{"compound": "ordered Ba0.5Ca0.5Te", "space_group": "No. 166", "method": "PBEsol", "remark": "without LO-TO splitting", "maximum zone-center phonon frequency (no LO-TO splitting) [cm-1]": 184}
{"compound": "Mg2GeO4", "space_group": "No. 74", "lab value": "Mg2GeO4 (Fd-3m): highest zone-centre phonon 777 cm⁻¹ (powder, Raman)", "method": "PET-OMAD-S (machine-learned potential)", "remark": "without LO-TO splitting", "maximum zone-center phonon frequency (no LO-TO splitting) [cm-1]": 684}
{"compound": "Lu4SnC2Sb", "space_group": "No. 187", "method": "HSEsol", "remark": "without LO-TO splitting", "maximum zone-center phonon frequency (no LO-TO splitting) [cm-1]": 526}
{"compound": "CaCd2Sb2", "space_group": "No. 164", "system": "at 8 GPa", "method": "PBEsol", "remark": "without LO-TO splitting", "maximum zone-center phonon frequency (no LO-TO splitting) [cm-1]": 205}
{"compound": "Na2TlInBr4", "space_group": "No. 10", "system": "+3% uniaxial strain along [100]", "method": "r²SCAN", "remark": "without LO-TO splitting", "maximum zone-center phonon frequency (no LO-TO splitting) [cm-1]": 150}
{"compound": "Mg3Hf2", "space_group": "No. 166", "method": "PBEsol", "remark": "without LO-TO splitting", "maximum zone-center phonon frequency (no LO-TO splitting) [cm-1]": 249}
{"compound": "GaB2Sb3", "space_group": "No. 156", "method": "r²SCAN", "remark": "without LO-TO splitting", "maximum zone-center phonon frequency (no LO-TO splitting) [cm-1]": 580}
{"compound": "KInO2", "space_group": "No. 194", "system": "-1% biaxial strain in the (11-20) plane", "method": "PBEsol", "remark": "without LO-TO splitting", "maximum zone-center phonon frequency (no LO-TO splitting) [cm-1]": 500}
{"compound": "Mg2ScSn", "space_group": "P4/mmm", "system": "at 2 GPa", "method": "LDA", "remark": "without LO-TO splitting", "maximum zone-center phonon frequency (no LO-TO splitting) [cm-1]": 292}
{"compound": "CdY2Ag", "space_group": "P4/mmm", "system": "-2.4% biaxial strain in the (001) plane", "method": "HISS", "remark": "without LO-TO splitting", "maximum zone-center phonon frequency (no LO-TO splitting) [cm-1]": 153}
{"compound": "ordered Sn0.25Si0.75", "space_group": "No. 8", "method": "GFN1-xTB (tight binding)", "remark": "without LO-TO splitting", "maximum zone-center phonon frequency (no LO-TO splitting) [cm-1]": 477}
{"compound": "MgBeGe2P4", "space_group": "I-4", "method": "PBEsol", "remark": "without LO-TO splitting", "maximum zone-center phonon frequency (no LO-TO splitting) [cm-1]": 533}
{"compound": "TaVCu6Zn4", "space_group": "No. 139", "system": "at 15 GPa", "method": "MACE-MPA-0 (machine-learned potential)", "remark": "without LO-TO splitting", "maximum zone-center phonon frequency (no LO-TO splitting) [cm-1]": 263}
{"compound": "RbK2P", "space_group": "No. 225", "method": "BEEF-vdW", "remark": "without LO-TO splitting", "maximum zone-center phonon frequency (no LO-TO splitting) [cm-1]": 122}
{"compound": "Pb5SnTe6", "space_group": "C2/m", "system": "+2.25% biaxial strain in the (100) plane, other dimensions held", "method": "PET-MAD-S 1.6 (machine-learned potential)", "remark": "without LO-TO splitting", "maximum zone-center phonon frequency (no LO-TO splitting) [cm-1]": 100}
{"compound": "NbCoPb", "space_group": "No. 216", "system": "on the lattice of NbIrPb", "method": "PET-OMat-S (machine-learned potential)", "remark": "without LO-TO splitting", "maximum zone-center phonon frequency (no LO-TO splitting) [cm-1]": 177}